* AlB2-type UB₂: r2SCAN0 cell parameter a 3.126 angstrom, c-axis length 4.012 angstrom; vs measured: a = 3.14, c = 4 Å (AlB2 type)
* HfAu (space group P4/nmm): LAK cell parameter a 3.530 angstrom, c-axis length 6.459 angstrom; vs measured: a = 3.46 Å (TiCu type (B11))
* MnPS₃ (space group C2/m): DFT (r2SCAN) cell parameter a 6.063 angstrom, length of lattice vector b 10.505 angstrom, c-axis length 7.035 angstrom, lattice angle β 106.45 degrees; vs measured: a = 6.083, b = 10.534, c = 6.801 Å (powder XRD refinement, on the paper's own axes)
* WOCl₄ (space group I4): MS2 cell parameter a 9.023 angstrom, c-axis length 3.920 angstrom; vs measured: a = 8.48, c = 3.99 Å
* omeiite (OsAs₂) (space group Pnnm): revPBE+D3 cell parameter a 5.409 angstrom, length of lattice vector b 6.176 angstrom, c-axis length 2.987 angstrom; vs measured: a = 5.412, b = 6.19, c = 3.013 Å (on the paper's own axes)
* rock-salt LaP (space group Fm-3m): DFT (PBE) cell parameter a 6.053 angstrom; vs measured: a = 6.035 Å (B1)
* CsYTe3O8 (space group R-3): HSEsol cell parameter a 7.244 angstrom, c-axis length 28.777 angstrom; vs measured: a = 7.377, c = 28.933 Å (298 K, diffraction)
* BiCuOSe (space group P4/nmm): DFT (r2SCAN) cell parameter a 3.918 angstrom, c-axis length 9.030 angstrom; vs measured: a = 3.926, c = 8.925 Å (tetragonal layered, XRD refinement)
* hexagonal FeGe: r2SCAN+rVV10 cell parameter a 4.967 angstrom, c-axis length 4.071 angstrom; vs measured: a = 5.002, c = 4.055 Å (hexagonal B35 (CoSn type))
* Zn₂MoO₄(TeO₃) (space group P2₁): HSEsol cell parameter a 5.125 angstrom, length of lattice vector b 8.421 angstrom, c-axis length 7.211 angstrom, lattice angle β 100.15 degrees
* 1T-VCl₂: PBE+D3 cell parameter a 3.460 angstrom, c-axis length 5.864 angstrom; vs measured: a = 3.601, c = 5.835 Å (CdI2 type)
* Ba₂ZnSi₂O₇ (space group C2/c): DFT (r2SCAN) cell parameter a 8.440 angstrom, length of lattice vector b 10.740 angstrom, c-axis length 8.448 angstrom, lattice angle β 111.07 degrees
* NiB (space group Cmcm): DFT (PBEsol) cell parameter a 2.892 angstrom, length of lattice vector b 7.311 angstrom, c-axis length 2.971 angstrom; vs measured: a = 2.93 Å (oC8, on the paper's own axes)
* K₃Ta₂AsSe₁₁ (space group Cc): r2SCAN-L cell parameter a 15.074 angstrom, length of lattice vector b 13.131 angstrom, c-axis length 10.025 angstrom, lattice angle β 100.34 degrees
* Fe₂GeO₄ (space group Fd3̄m): r2SCANh cell parameter a 8.391 angstrom; vs measured: a = 8.411 Å (spinel, normal spinel)
* orthorhombic Ag2SO4 (space group Fddd): vdW-DF3-opt2 cell parameter a 5.539 angstrom, length of lattice vector b 11.147 angstrom, c-axis length 12.459 angstrom; vs measured: a = 5.82 Å (oF56, on the paper's own axes)
* rock-salt MgO: DFT (r2SCAN) cell parameter a 4.195 angstrom; vs measured: a = 4.2 Å (periclase, fully sintered)
* ZnSeO3 (space group Pbca): hybrid DFT (HSE06) cell parameter a 6.273 angstrom, length of lattice vector b 11.932 angstrom, c-axis length 7.443 angstrom; vs measured: a = 6.225, b = 11.976, c = 7.188 Å (diffraction, on the paper's own axes)
* chlorargyrite (AgCl): DFT (r2SCAN) cell parameter a 5.548 angstrom; vs measured: a = 5.55 Å (298 K)
* Y-124 (Ba₂YCu₄O₈): HSEsol cell parameter a 3.814 angstrom, length of lattice vector b 27.086 angstrom, c-axis length 3.823 angstrom; vs measured: a = 3.871, b = 27.231, c = 3.84 Å (295 K, diffraction, on the paper's own axes)
* orthorhombic ErFeO₃: revPBE+D3 cell parameter a 5.612 angstrom, length of lattice vector b 7.573 angstrom, c-axis length 5.216 angstrom; vs measured: a = 5.593, b = 7.602, c = 5.269 Å (295 K, powder XRD, on the paper's own axes)
* blue vitriol (CuSO₄·5H₂O): B3LYP cell parameter a 6.006 angstrom, length of lattice vector b 6.103 angstrom, c-axis length 11.216 angstrom, α 78.06 degrees, lattice angle β 82.17 degrees, interaxial angle gamma 73.40 degrees; vs measured: a = 5.968, b = 6.096, c = 10.637 Å (single crystal, 100 K, single-crystal X-ray diffraction, on the paper's own axes)
* zircon-type NdVO₄: PBE+D3 cell parameter a 7.368 angstrom, c-axis length 6.443 angstrom; vs measured: a = 7.331, c = 6.436 Å (powder)
* tetragonal BaTiO₃: BLYP cell parameter a 3.970 angstrom, c-axis length 4.567 angstrom; vs measured: a = 3.992, c = 4.036 Å (tetragonal perovskite, 298 K)